ordered Ba0.75Sr0.25O (Amm2) was studied in LDA, where its harmonic average of the effective mass of holes over crystal directions equals 2.146 m₀.

Within GGA-PBEsol, NaHTe (P21/m) is found to have a mean distance between the Te site and its first-shell neighbors of 1.689 angstrom.

Within HISS, VRh (P4/mmm) (+2.25% shear strain between [110] and [001]) is found to have a calculated E_gap of 0.0 eV.

ordered Nb3Al0.5Ga0.5C (Amm2) ((010) plane strained biaxially by +3%, remaining dimensions unchanged) was studied in r²SCAN, where its strain energy per atom equals 34.17 meV per atom and its average in-plane normal stress (+ tensile, − compressive) equals 11.35 GPa.

N (C2/m) (at a pressure of 1 GPa) was studied in HSE06+D3, where its calculated minimum direct energy gap equals 9.466 eV. As measured, N2 (Pa-3) has an optical gap of 8.5 eV (film, 6 K, VUV absorption).

Within GGA-PBEsol, Zr2NiAsP (P63/mmc) is found to have a mean atomic volume of 16 Å³/atom.

Ti4CrMoNi2 (P4/mmm) was studied in OFR2, where its average DOS within approximately ±0.2 eV of the Fermi level equals 0.917 states/eV per atom.

Within rVV10, C5H14ClN3 (P21/c) (at 4 GPa) is found to have a mean atomic volume of 7 Å³/atom. Experiment gives C5H14ClN3 (P21/c) at ambient pressure a volume of 8.91 Å³/atom (120 K, diffraction).

Within SevenNet-l3i5 (machine-learned potential), CoW4Nb5 (P4/mmm) is found to have a mean atomic volume of 17 Å³/atom.

Within LDA, ε-TiO (remark: doubtful: the average over energy may be far from the value at the Fermi level itself, and can even change the other way) is found to have an average DOS within approximately ±0.2 eV of the Fermi level of 0.172 states/eV per atom.

WRu3Ge4 (R3) was studied in GGA-PBEsol, where its mean atomic volume equals 14 Å³/atom.

ordered HfSTe0.5Se0.5 (Imm2) was studied in PET-MAD-S 1.6 (machine-learned potential), where its bulk modulus B equals 42 GPa.

LaCu3As2 (P-3m1) was studied in PET-OMat-S (machine-learned potential), where its elastic constant C11 equals 165.1 GPa, its elastic constant C12 equals 69.85 GPa, its elastic constant C13 equals 58.03 GPa, its elastic constant C33 equals 140.5 GPa and its elastic constant C44 equals -1.01 GPa.

Ge2H8NO2P (P21/c) was studied in r²SCAN+D3(BJ)-ATM (remark: without LO-TO splitting), where its highest Γ-point phonon frequency equals 3202 cm^-1.

Li2GeO3 (Cc) was studied in HSE, where its calculated E_gap equals 5.4 eV. Measurements on Li2GeO3 (phase not stated) find an optical gap of 6.0 eV (approximate value, photoluminescence).

AlMg4Ca5 (P4/mmm) was studied in r²SCAN+SOC, where its formation enthalpy equals -0.1 eV atom⁻¹.

AgMnTiS4 (Imma) was studied in GGA-PBEsol, where its formation enthalpy equals -0.8 eV atom⁻¹.

Within PBEsol+DMFT, Ni7Pt3Fe2 (C2/m) is found to have a largest paramagnetic-state d-shell local moment at long times of 2.725 Bohr magnetons and a largest instantaneous d-shell moment m_inst of 2.909 Bohr magnetons.

Within HSE, ordered Ti2PtSi1.5Ge0.5 (Amm2) is found to have a mean atomic volume of 15 Å³/atom.

Within GGA-PBEsol, MoCoIrGe (F-43m) is found to have an elastic constant C44 of 107.3 GPa, a νH of 0.387, an isotropic aggregate VP of 5.220 km s⁻¹, a polycrystalline transverse sound velocity of 2.242 km s⁻¹ and a θD^el of 319.4 K.

Within r²SCAN, bcc Cr (+0.5% biaxial strain parallel to (001)) is found to have a reflectivity at 589 nm of 62.37 %, a real part of the complex refractive index at 589 nm of 5.003 and a real part of the complex refractive index at 193 nm of 0.521. Measurements on unstrained Cr (Im-3m) find a refractive index of 3.19 (at 633 nm).

Within r²SCAN, MnMgF6 (R-3) (at a pressure of 10 GPa) is found to have a mean atomic volume of 10 Å³/atom.

Within GGA-PBEsol, RbAu3S2 (C2/m) is found to have a calculated E_gap of 1.3 eV.

Nb2BaCu2O7 (I4/mmm) was studied in GGA-PBEsol, where its mean atomic volume equals 13 Å³/atom.